Computed values

Within r2SCAN, AuBaInZn [R3m] is found to have a resistivity times mean free path, ρλ (in the basal plane) of 14.95 10⁻¹⁶ Ω m² and a resistivity times mean free path, ρλ (along c) of 23.55 10⁻¹⁶ Ω m².

Within mBEEF, F3INV [P-1] (remark: doubtful: it includes the strain energy of another functional's geometry) is found to have a formation energy of -1.83 eV per atom.

Ag2SnTe3 [Cmc2_1] was studied in PBEsol, where its shear modulus (Hill average) equals 12.77 GPa, its Young's modulus (Hill average) equals 34.95 GPa, its Poisson's ratio (Hill average) equals 0.369, its longitudinal speed of sound in a polycrystal equals 3.169 km/s, its transverse speed of sound in a polycrystal equals 1.444 km/s and its elastic Debye temperature equals 152.0 K.

Within PBEsol, Co6GaIn2Sc3 [C2/m] is found to have a volume of 13.8 Å³ per atom.

Within PET-OMAD-S (machine-learned potential), CdPt4 [R-3m] is found to have an elastic constant C44 of 38.83 GPa, a Poisson's ratio (Hill average) of 0.398, a longitudinal speed of sound in a polycrystal of 3.853 km/s, a transverse speed of sound in a polycrystal of 1.589 km/s and an elastic Debye temperature of 214.2 K.

Within PBEsol+U, BrCuGa2S3 [Cm] is found to have a volume of 21.1 Å³ per atom.

PdYZn [Cmcm] was studied in r2SCAN, where its density of states within about 0.2 eV of the Fermi level equals 0.522 states/eV per atom, its Drude plasma energy (mean over directions) equals 4.739 eV and its resistivity times mean free path, ρλ (mean over directions) equals 14.05 10⁻¹⁶ Ω m².

Within OFR2, AgMo4Pt3 [Cmm2] (remark: doubtful: it includes the strain energy of another functional's geometry) is found to have a formation energy of -0.11 eV per atom.

Within BEEF-vdW, ordered Bi2S0.5Se0.5Te2 [Pm] is found to have a formation energy of -0.27 eV per atom.

Within r2SCAN+D3(BJ)-ATM, C4CuGaN3P [R3m] is found to have a static dielectric constant of 3.5.

Within rigid-ion Morse (force field), Ruddlesden-Popper Ba2O4Sn [I4/mmm] (+0.8% biaxial strain in the (001) plane) is found to have a volume of 16.5 Å³ per atom. In experiments on unstrained Ba2O4Sn (I4/mmm), the volume is 16.17 Å³/atom (diffraction).

CdPb2S3 [Cmcm] was studied in LDA, where its volume equals 23.0 Å³ per atom.

Within SevenNet-l3i5+D3(BJ) (machine-learned potential), ordered Rb1.5K0.5S [P-4m2] is found to have a shear modulus (Hill average) of 6.50 GPa, a Young's modulus (Hill average) of 17.35 GPa, an elastic constant C11 of 25.70 GPa, an elastic constant C12 of 15.70 GPa, an elastic constant C13 of 10.83 GPa and an elastic constant C33 of 30.41 GPa.

Within PBEsol, Zr2CuAs4 [P-4m2] (+1.5% biaxial strain in the (001) plane) is found to have a lowest optical phonon at the zone centre (negative if imaginary) of 88.00 cm⁻¹.

Within PBEsol, HfMo2N4Nb [P3m1] (remark: doubtful: the average over energy may be far from the value at the Fermi level itself, and can even change the other way) is found to have a density of states within about 0.2 eV of the Fermi level of 0.498 states/eV per atom.

Within PBEsol, Li3TaSe3S [Cm] is found to have a mean electron effective mass of 1.24 electron masses.